- cubic AlCsH6KNa [F-43m, cubic]: PBEsol+D3(BJ) volume 13.4 Å³ per atom
- LaYNb2O8 [C2]: MACE-MPA-0 (machine-learned potential) volume 13.6 Å³ per atom
- monoclinic AlAs5Ga7Sb3 [Pm, monoclinic]: GGA-PBEsol volume 24.8 Å³ per atom
- orthorhombic strontium copper arsenide SrCu2As2 [Fmmm, orthorhombic]: GGA-PBE volume 19.5 Å³ per atom
- KNi2In9 [P6/mmm]: GGA-PBE volume 25.1 Å³ per atom [expt.: volume = 23.64 Å³/atom (293 K, diffraction)]
- B2 CuPd [Pm-3m]: GGA-PBE volume 13.7 Å³ per atom [expt.: volume = 13.34 Å³/atom (diffraction)]
- monoclinic GeNi2SiTi2 [P21/m, monoclinic]: r²SCAN volume 13.4 Å³ per atom
- trigonal ordered AlP0.5Sb0.5 [P3m1, trigonal]: GGA-PBEsol volume 24.6 Å³ per atom